Simulation summary

MgZn2O3 in P3m1 by hybrid DFT (HSE06) -> calculated widest gap in the density of states around E_F 2.952 eV, calculated HOMO-LUMO gap 2.952 eV [experimental value: MgZn2O3 (alloy, P63mc): band gap 3.99 eV (film, optical transmission)]